According to r2SCAN+rVV10, Zr2NiAl3 in #166 has a density of 5.41 g/cm³, an energy above competing phases of 8 meV/atom, a cohesive energy of 5.32 eV/atom and a states at Fermi level of 0.27 per eV per atom.
At the r2SCAN meta-GGA level, Co5SiB2 (110) in #140 shows a surface energy of 2.48 J/m2.
According to r2SCAN+rVV10, Ag2CuSbS4 in #82 has a density of 4.98 g/cm³, an energy above competing phases of 29 meV/atom and a cohesive energy of 3.39 eV/atom.
At the HSE06 hybrid DFT level, BiInS3 in #11 shows a computed least direct gap of 2.15 eV and a computed band gap with spin-orbit coupling of 1.39 eV. Experiment gives BiInS3 (Pnma) a band gap of 1.3 eV (film, 500 nm, optical absorption).
At the r2SCAN+rVV10 level, a neutral O-site vacancy (v_{O}) in ε-Ag2V4O11 in #12 (O-rich regime) shows a formation energy of 1.74 eV.
According to r2SCAN meta-GGA, Ti6C2N (113) in #136 has a surface energy of 2.66 J/m2.
According to r2SCAN meta-GGA, Ge3As2P (20-1) in #12 has a surface energy of 0.04 J/m2.
According to r2SCAN meta-GGA, Hf2Fe3Ir in #194 has a magnetic moment of 0.00 μB/atom.
At the r2SCAN meta-GGA level, AgMgGaTe3 in #8 shows a volume of 31.8 Å³/atom.
At the r2SCAN meta-GGA level, S at an interstitial site (S_{i}) in FeGa3 in #136 shows a binding energy of one added S atom of -0.59 eV, a volume that one added S atom takes up of 16.2 Å³ and a change of the cell's net moment with one S atom added of 0.00 μB.
According to the study of a defect (r2SCAN, against HSE06's band edges), Ni at an interstitial site (Ni_{i}) in Ag3Sn2Ge3P6 in #217 has a defect's formation energy in mid-gap, under the growth that favours it of 1.13 eV and an interstitial's formation energy in mid-gap, from its element of 0.19 eV.
According to HSE06 hybrid DFT, double perovskite Ca3TeO6 has a computed band gap of 5.54 eV.
At the r2SCAN meta-GGA level, MgCu2-type SrAl2 (311) in #227 shows a surface energy of 0.80 J/m2.
At the r2SCAN meta-GGA level, Mg3Ir4Sn in #139 shows a volume of 15.2 Å³/atom.
At the r2SCAN meta-GGA level, Ni2Ge3O8 in C2/m shows a computed band gap of 2.38 eV.
According to r2SCAN+U, Ba7Cu24MgO32 in #8 has a magnetic moment of 0.00 μB/atom.
According to r2SCAN meta-GGA, MnCoNiSn in #129 has a largest atomic moment of 3.66 μB, a magnetisation of 1.14 T, a size of the spin polarisation at Fermi level of 15 % and a lead of parallel spins over the best other order of 55 meV per magnetic atom. As measured, MnCoNiSn (F-43m) has a saturation moment per atom of 1.2 μB (5 K, magnetisation isotherm to 50 kOe).
At the the study of a defect (r2SCAN, against HSE06's band edges) level, Sc at an interstitial site (Sc_{i}) in MgMo2O7 in #14 shows a defect's formation energy in mid-gap, under the growth that favours it of 3.38 eV and an interstitial's formation energy in mid-gap, from its element of -5.05 eV.
At the r2SCAN+rVV10 level, Ag2GeTeS2 in #44 shows a shear modulus of 12 GPa and a Young's modulus of 35 GPa.
At the r2SCAN meta-GGA level, HfSiSe (001) in #129 (remark: on (001), next to Hf and Se) shows a barrier to splitting gaseous H2 in r2SCAN of 2.19 eV, an energy of H2's fragments side by side in r2SCAN of 1.93 eV and a transition-state energy for splitting H2 in r2SCAN of 2.19 eV.
At the r2SCAN meta-GGA level, Ta3Fe8Al in #156 shows a density of 10.66 g/cm³, an energy above competing phases of 34 meV/atom, a cohesive energy of 5.51 eV/atom and a states at Fermi level of 0.58 per eV per atom.
At the r2SCAN meta-GGA level, TiWTc2 (311) in #225 shows a surface energy of 3.54 J/m2.
At the r2SCAN meta-GGA level, BaPd2Ge in Pmmn shows a shear modulus of 18 GPa and a Young's modulus of 49 GPa.
At the the study of adsorption in HSE06+D4 (starting from r2SCAN's structures) level, Zr2B (100) in #87 shows an adsorption energy of O by HSE06+D4 of -3.48 eV.